## CaFe2O4-type strontium yttrium oxide, Sr-site Na (NaSr)
r2SCAN, against HSE06's band edges results
donor ionization energy: 4.75 eV
energy of the defect's acceptor level (E_VBM = 0): 0.72 eV
ionisation energy of the defect's deepest level with respect to the closer band edge: 0.72 eV

## tetragonal Ru₃Sn in P4/mmm
DFT (r2SCAN) results
remark: the magnetic order is undecided
largest atomic magnetic moment: 0.47 Bohr magnetons
magnetisation μ_0M: 0.00 T
magnitude of the spin polarisation P at the Fermi energy: 0.00 %
FM stabilisation energy against the most favourable competing order: -5 meV per magnetic atom

## triclinic La₂₇Pt₁₇Sn in P1
DFT (r2SCAN) results
volume per atom: 28 Å^3/atom

## triclinic AgP₁₅ in P1̄
PBEsol-1/2 results
PBEsol-1/2 band gap: 1.10 eV

## Na2Ba2FeTi3Si4O18 in P1
r2SCAN+U results
bulk modulus B_0: 99 GPa

## UIrSn in P-62m, (11-21) surface
RPBE results
DFT-RPBE adsorption energy E_ads of H: -0.58 eV
RPBE adsorption energy of CO: -1.68 eV
H adsorption energy minus CO adsorption energy (RPBE): 1.10 eV

## cubic HfRuBi in F4̄3m, (110) facet
DFT (r2SCAN) results
work function Φ: 4.1 eV

## triclinic ErBi₁₇Sc₆O₃₆ in P1, no spin
r2SCANh results
remark: 4f levels left out
computed E_gap: 3.5 eV

## rhombohedral ordered Ga₀.₂₅Al₁.₇₅O₃ in R3̄
hybrid DFT (HSE06) results
volume per atom: 9 Å^3/atom

## C16 Zr₂Rh
DFT (r2SCAN) results
ρ: 7.95 g/cc
formation energy ΔE_cp relative to the most competing phases: 7 meV/atom
atomization energy per atom: 6.19 eV/atom
DOS at the Fermi level: 1.35 per eV per atom

## monoclinic K₈Pb₃ZnCl₁₆ in C2/m
r2SCAN+rVV10 results
computed E_gap: 3.9 eV

## cubic Sr₂₆ScO₂₇ in Fm3̄m
r2SCAN0 results
computed E_gap: 0.0 eV

## hexagonal Ru₃Ir in P6₃/mmc, (0001) facet
RPBE results
RPBE adsorption energy of CO: -1.798 eV

## cubic Pb₆SiO₈ in F4̄3m
r2SCAN+rVV10 results
formation energy per atom: -1.6 eV/atom

## monoclinic NiCo₈Rh₁₅S₃₂ in C2/m
hybrid DFT (HSE06) results
remark: the magnetic order is undecided
magnetic moment per atom: 0.0 Bohr magnetons per atom

## LiSbO3 in Pnna
DFT (r2SCAN) results
modulus of rigidity: 71 GPa
tensile modulus: 177 GPa

## MnBO3 in C2/c
DFT (r2SCAN) results
ρ: 4.17 g/cc
formation energy ΔE_cp relative to the most competing phases: 8 meV/atom
atomization energy per atom: 5.91 eV/atom

## Ti2GeSi3 in C2221
DFT (LDA) results
ρ: 5.03 g/cc
formation energy ΔE_cp relative to the most competing phases: 21 meV/atom
DOS at the Fermi level: 0.37 per eV per atom

## B2 YZn
r2SCAN+rVV10 results
volume per atom: 22 Å^3/atom
observed: volume 22.90 Å³/atom (diffraction)

## monoclinic Ag₂CdGeTeSe₃ in Cm
derived from HSE06, and from the study of doping limits (r2SCAN+rVV10, against HSE06's band edges) results
energy span from the hole-doping limit to the electron-doping limit: 0.51 eV

## tetragonal TbPt₂Be₂ in I4/mmm
DFT (r2SCAN) results
formation energy per atom: -0.9 eV/atom

## tetragonal AgAlSnS₄ in I4̄
r2SCANh results
magnetic moment per atom: 0.0 Bohr magnetons per atom

## Li2IrSi3 in P63/mmc
DFT (r2SCAN) results
modulus of rigidity: 77 GPa
tensile modulus: 192 GPa

## ZnAlPS in Pmn21
r2SCAN+rVV10 results
modulus of rigidity: 43 GPa
tensile modulus: 110 GPa